formula & symmetry & system & theory & remark & E$_f$ [eV atom⁻¹] & lab value \\
\hline
Ta$_2$AgCu$_3$ & P3m1 & - & optB86b-vdW & - & 0.23 & - \\
ordered Ge$_{0.5}$SiSn$_{0.5}$C & Imm2 & - & DFT-PBE & doubtful: it includes the strain energy of another functional's geometry & 0.22 & - \\
Sc3Ge2Cl & P-3m1 & - & AM05 & - & -0.93 & - \\
ordered MoSi$_{1.5}$Ge$_{0.5}$ & Amm2 & - & DFT-PBEsol & - & -0.49 & - \\
Sc$_2$HfSiO$_7$ & Cm & - & DFT-PBE & - & -3.30 & - \\
HfNbSi4 & F222 & - & PET-OMat-S (machine-learned potential) & - & -0.50 & - \\
ZrTiMn & Imma & - & SevenNet-0 (machine-learned potential) & doubtful: it relaxed to a cell whose proportions differ from the given one's by over 8% & -0.12 & - \\
NbP & P-6m2 & - & optB88-vdW & - & -1.00 & - \\
L10 FeNi & P4/mmm & - & DFT-PBE & - & -0.07 & - \\
RuCo$_2$PdSi$_8$ & Pmmm & - & DFT-PBEsol & - & -0.47 & - \\
ZnHgH3F & Amm2 & - & PBE+D3 & doubtful: it includes the strain energy of another functional's geometry & -0.22 & - \\
B2 TiCu & Pm$\bar{3}$m & starting from the CsCl-type structure & DFT-PBE & doubtful: it includes the strain energy of another functional's geometry & -0.04 & TiCu (P4/nmm): formation enthalpy = -19.2 kJ/mol (powder, high-temperature calorimetry) \\
TiGeC2 & P63mc & - & DFT-r2SCAN & doubtful: it includes the strain energy of another functional's geometry & 0.09 & - \\
rhombohedral MnBi$_2$Se$_4$ & - & - & rev-vdW-DF2 & - & -0.35 & - \\
Y$_3$ZrFe$_{14}$B$_6$ & P6/mmm & - & DFT-PBE & - & -0.30 & - \\
SbFeO$_3$ & R3m & - & revTPSS & not the ground state; doubtful: it includes the strain energy of another functional's geometry & -1.16 & - \\
AsPS3 & C2/m & - & DFT (LDA) & doubtful: it includes the strain energy of another functional's geometry & -0.19 & - \\
ZrVWC$_2$ & R3m & - & PET-OMAD-S (machine-learned potential) & - & -0.44 & - \\
Sc$_3$AlO$_6$ & R3 & - & SevenNet-l3i5 (machine-learned potential) & - & -3.35 & - \\
Co$_2$Pd$_3$GeSb & Fd$\bar{3}$m & - & DFT-PBE & - & -0.08 & - \\
PbSn$_4$Te$_5$ & I4/mmm & - & PET-OMat-S (machine-learned potential) & - & -0.32 & - \\
Cr$_2$NbC$_3$ & P$\bar{3}$m1 & - & SevenNet-0 (machine-learned potential) & - & -0.09 & - \\
ordered In$_{0.5}$Al$_{0.5}$N & Cm & Cm ordered phase, 54% dissimilar pairs & PBE+D3 & doubtful: it includes the strain energy of another functional's geometry & -0.66 & - \\
Ta$_2$HfN$_3$ & P$\bar{6}$m2 & - & DFT-PBE & - & -1.04 & - \\
Nb$_6$AsP$_5$ & Cm & - & DFT-PBEsol & doubtful: it includes the strain energy of another functional's geometry & -1.03 & - \\
CsCl-type RhMg & Pm$\bar{3}$m & - & DFT-r2SCAN & doubtful: it includes the strain energy of another functional's geometry & -0.49 & - \\
SnSi3CGe3 & Pmm2 & - & DFT-PBEsol & - & 0.24 & - \\
Sn$_2$GeS$_3$ & P$\bar{3}$m1 & - & PET-MAD-S 1.6 (machine-learned potential) & - & -0.33 & - \\
ordered Hf$_{0.25}$Zr$_{0.5}$Ti$_{0.25}$O$_2$ & P$\bar{4}$m2 & - & DFT-r2SCAN & - & -3.56 & - \\
La$_4$P$_2$O$_3$ & P$\bar{6}$m2 & - & MACE-MPA-0 (machine-learned potential) & - & -2.45 & - \\
Pb$_2$Ag$_2$CTe & P$\bar{6}$m2 & - & DFT-PBEsol & - & 0.78 & - \\
Sr$_3$Ir$_2$O$_7$ & C2/m & - & DFT-PBEsol & - & -1.86 & - \\